Simulation summary

Formula & Space group & Case & Method & Result & measured \\
\hline
Al2PSb & R3m & +0.5% biaxial strain in the (0001) plane & DFT (PBE) & length of lattice vector a 4.160 Å; c 20.34 Å; mass per unit volume 3.377 g cm⁻³; average nearest-neighbour interatomic distance 2.473 Å; min. Al–1NN distance 2.390 Å; maximum distance from Al to its first-shell neighbors 2.678 Å & - \\
tetragonal HfSiO4 & I-4m2 & - & DFT (LDA) & length of lattice vector a 3.682 Å; c 9.739 Å; mass per unit volume 6.805 g cm⁻³; average nearest-neighbour interatomic distance 1.818 Å; min. Si–1NN distance 1.736 Å; maximum distance from Si to its first-shell neighbors 1.864 Å & HfSiO4 (hafnon, zircon type, I41/amd): density = 7 g/cm³ \\
monoclinic Ru2Ta4N3 & C2/m & (001) plane strained biaxially by +1.5% & DFT (r2SCAN) & length of lattice vector a 5.266 Å; cell parameter along the b axis 9.329 Å; c 4.748 Å; mass per unit volume 13.78 g cm⁻³; average nearest-neighbour interatomic distance 2.123 Å; min. Ru–1NN distance 2.187 Å & - \\
tetragonal BiAuO2 & P4mm & - & DFT (PBE) & length of lattice vector a 4.074 Å; mass per unit volume 11.01 g cm⁻³; average nearest-neighbour interatomic distance 2.313 Å & - \\
La2CuTiO6 & P4/mmm & at 6 GPa & DFT (PBEsol) & length of lattice vector a 3.811 Å; c 7.892 Å; mass per unit volume 7.029 g cm⁻³; average nearest-neighbour interatomic distance 2.044 Å; avg. NN distance at the Cu site (6 neighbors) 1.955 Å & - \\
RuCoNi2 & Cc & +1.2% uniaxial strain along [100] & DFT (PBE) & length of lattice vector a 5.180 Å; cell parameter along the b axis 8.857 Å; c 4.822 Å; mass per unit volume 9.773 g cm⁻³; average nearest-neighbour interatomic distance 2.502 Å; min. Co–1NN distance 2.488 Å & - \\
hexagonal ordered W0.5Mo0.5N & P63/mmc & - & DFT (PBE) & length of lattice vector a 2.852 Å; c 11.51 Å; mass per unit volume 12.60 g cm⁻³; average nearest-neighbour interatomic distance 2.176 Å & - \\
orthorhombic ordered TaW0.5Mo0.5C2 & Amm2 & (010) plane strained biaxially by -1.5% & DFT (r2SCAN) & length of lattice vector a 2.927 Å; cell parameter along the b axis 5.735 Å; c 10.16 Å; mass per unit volume 13.43 g cm⁻³; average nearest-neighbour interatomic distance 2.185 Å; min. C–1NN distance 2.170 Å & - \\
rhombohedral Al2Sc3Y2N7 & R3m & (0001) plane strained biaxially by +0.5% & DFT (PBEsol) & length of lattice vector a 3.187 Å; c 54.13 Å; mass per unit volume 4.862 g cm⁻³; average nearest-neighbour interatomic distance 2.225 Å; min. Y–1NN distance 2.342 Å; maximum distance from Y to its first-shell neighbors 2.349 Å & - \\
monoclinic NiPdSi2 & P21/m & (001) plane strained biaxially by -1% & DFT (PBEsol) & length of lattice vector a 5.268 Å; cell parameter along the b axis 3.382 Å; c 5.897 Å; mass per unit volume 6.995 g cm⁻³; average nearest-neighbour interatomic distance 2.323 Å; min. Pd–1NN distance 2.427 Å & - \\
rhombohedral AlLuGa2O6 & R3 & +1% [0001] uniaxial strain & DFT (PBE) & length of lattice vector a 5.176 Å; c 13.72 Å; mass per unit volume 6.847 g cm⁻³; average nearest-neighbour interatomic distance 1.960 Å; min. Lu–1NN distance 2.150 Å; maximum distance from Lu to its first-shell neighbors 2.344 Å & - \\
In2VPO8 & Amm2 & +3.6% biaxial strain in the (001) plane & DFT (r2SCAN) & length of lattice vector a 6.988 Å; cell parameter along the b axis 5.746 Å; c 7.994 Å; mass per unit volume 4.548 g cm⁻³; average nearest-neighbour interatomic distance 1.702 Å; min. In–1NN distance 2.069 Å & - \\
monoclinic ordered In2S1.5Te1.5 & C2/m & (100) plane strained biaxially by +2% & r2SCAN+rVV10 & length of lattice vector a 19.58 Å; cell parameter along the b axis 4.044 Å; c 7.202 Å; mass per unit volume 5.503 g cm⁻³; average nearest-neighbour interatomic distance 2.682 Å; min. Te–1NN distance 2.818 Å & - \\
MgCdZnO3 & P3m1 & -0.75% uniaxial strain along [1-100] & DFT (PBE) & length of lattice vector a 3.122 Å; c 7.805 Å; mass per unit volume 6.269 g cm⁻³; average nearest-neighbour interatomic distance 2.179 Å; min. Mg–1NN distance 2.136 Å; maximum distance from Mg to its first-shell neighbors 2.164 Å & - \\
t-ZrO2 & - & -2.25% [110] uniaxial strain & DFT (PBEsol) & length of lattice vector a 3.558 Å; c 5.200 Å; mass per unit volume 6.221 g cm⁻³; average nearest-neighbour interatomic distance 2.068 Å; min. Zr–1NN distance 2.068 Å; maximum distance from Zr to its first-shell neighbors 2.068 Å & unstrained ZrO2 (tetragonal, P42/nmc): a = 5.11 Å (face-centred fluorite-type cell), density = 6.1 g/cm³ \\
orthorhombic ZrH4 & Cmcm & - & rev-vdW-DF2 & length of lattice vector a 3.224 Å; cell parameter along the b axis 10.56 Å; c 5.874 Å; mass per unit volume 3.165 g cm⁻³; average nearest-neighbour interatomic distance 1.946 Å; minimum distance from Zr to any other atom 1.832 Å & - \\
PtNi3GeSi3 & Pm & - & DFT (PBEsol) & length of lattice vector a 5.232 Å; cell parameter along the b axis 3.449 Å; c 5.737 Å; mass per unit volume 8.470 g cm⁻³; average nearest-neighbour interatomic distance 2.319 Å; conventional unit-cell parameter β 90.17 degrees & - \\
trigonal ordered In0.5Ga0.5P0.5As0.5 & P3m1 & - & DFT (PBEsol) & length of lattice vector a 4.056 Å; c 6.743 Å; mass per unit volume 5.021 g cm⁻³; average nearest-neighbour interatomic distance 2.472 Å; min. As–1NN distance 2.450 Å; maximum distance from As to its first-shell neighbors 2.563 Å & - \\
monoclinic GeSi8C3 & Cm & +1% [001] uniaxial strain & DFT (PBE) & length of lattice vector a 9.705 Å; cell parameter along the b axis 3.393 Å; c 12.12 Å; mass per unit volume 2.810 g cm⁻³; average nearest-neighbour interatomic distance 1.961 Å; min. C–1NN distance 1.613 Å & - \\
orthorhombic Bi2PbPt4Sb & Pmm2 & (001) plane strained biaxially by +3% & DFT (PBE) & length of lattice vector a 4.496 Å; cell parameter along the b axis 5.734 Å; c 7.305 Å; mass per unit volume 13.47 g cm⁻³; average nearest-neighbour interatomic distance 2.838 Å; min. Pb–1NN distance 2.911 Å & - \\
orthorhombic NiSeO3 & Pnma & - & PBE+U & length of lattice vector a 5.943 Å; cell parameter along the b axis 7.637 Å; c 5.011 Å & - \\
orthorhombic SeO2 & Pmc21 & (001) plane strained biaxially by -1% & PBE+D3(BJ) & length of lattice vector a 5.102 Å; cell parameter along the b axis 4.505 Å; c 7.626 Å; mass per unit volume 4.205 g cm⁻³; average nearest-neighbour interatomic distance 1.705 Å; min. Se–1NN distance 1.642 Å & unstrained SeO2 (downeyite, P42/mbc): density = 4.161 g/cm³ (X-ray) \\
Sc3In2N5 & Immm & at 10 GPa & DFT (LDA) & length of lattice vector a 3.146 Å; cell parameter along the b axis 4.452 Å; c 15.62 Å; mass per unit volume 6.599 g cm⁻³; average nearest-neighbour interatomic distance 2.188 Å; min. N–1NN distance 2.145 Å & - \\
orthorhombic ordered Zr0.5Ti0.5Si & Pmn21 & (001) plane strained biaxially by -0.8% & DFT (PBE) & length of lattice vector a 3.698 Å; cell parameter along the b axis 6.717 Å; c 5.204 Å; mass per unit volume 5.016 g cm⁻³; average nearest-neighbour interatomic distance 2.535 Å; min. Zr–1NN distance 2.706 Å & - \\
monoclinic Rb2Cs2NCl & Pm & - & DFT (PBEsol) & length of lattice vector a 8.004 Å; cell parameter along the b axis 5.427 Å; c 10.17 Å; mass per unit volume 3.669 g cm⁻³; average nearest-neighbour interatomic distance 2.901 Å; conventional unit-cell parameter β 95.15 degrees & - \\
monoclinic In2Cd3GeO8 & Cm & -3% [100] uniaxial strain & DFT (LDA) & length of lattice vector a 17.45 Å; cell parameter along the b axis 3.382 Å; c 6.234 Å; mass per unit volume 6.966 g cm⁻³; average nearest-neighbour interatomic distance 2.013 Å; min. O–1NN distance 1.769 Å & - \\
orthorhombic ordered Sn0.5Ge0.5 & F222 & - & DFT (PBEsol) & length of lattice vector a 3.039 Å; cell parameter along the b axis 7.617 Å; c 23.52 Å; mass per unit volume 7.002 g cm⁻³; average nearest-neighbour interatomic distance 2.777 Å; min. Sn–1NN distance 2.834 Å & - \\
tetragonal SnHfO4 & P-4m2 & at 5 gigapascals & DFT (PBEsol) & length of lattice vector a 3.536 Å; c 5.241 Å; mass per unit volume 9.152 g cm⁻³; average nearest-neighbour interatomic distance 2.030 Å; min. O–1NN distance 2.022 Å; maximum distance from O to its first-shell neighbors 2.039 Å & - \\
In2Ga3P5 & R3m & at 4 GPa & DFT (PBEsol) & length of lattice vector a 3.902 Å; c 48.12 Å; mass per unit volume 4.661 g cm⁻³; average nearest-neighbour interatomic distance 2.365 Å; min. In–1NN distance 2.451 Å; maximum distance from In to its first-shell neighbors 2.499 Å & - \\
orthorhombic PdPtGeSi & Pmc21 & +1.6% [001] uniaxial strain & DFT (r2SCAN) & length of lattice vector a 3.570 Å; cell parameter along the b axis 6.111 Å; c 5.759 Å; mass per unit volume 10.63 g cm⁻³; average nearest-neighbour interatomic distance 2.466 Å; min. Pt–1NN distance 2.482 Å & - \\
cubic OsHf & Pm-3m & (111) plane strained biaxially by +2% & DFT (PBE) & length of lattice vector a 3.282 Å; mass per unit volume 17.34 g cm⁻³; average nearest-neighbour interatomic distance 2.775 Å; min. Os–1NN distance 2.775 Å; maximum distance from Os to its first-shell neighbors 2.864 Å; perpendicular strain ε⊥ along the (111) normal -1.544 % & unstrained OsHf (Pm-3m): a = 3.239 Å (diffraction) \\
trigonal MoNbSe2S2 & P3m1 & -0.5% [1-100] uniaxial strain & PBE+D3(BJ) & length of lattice vector a 3.275 Å; c 12.30 Å; mass per unit volume 5.951 g cm⁻³; average nearest-neighbour interatomic distance 2.472 Å; min. Mo–1NN distance 2.414 Å; maximum distance from Mo to its first-shell neighbors 2.539 Å & - \\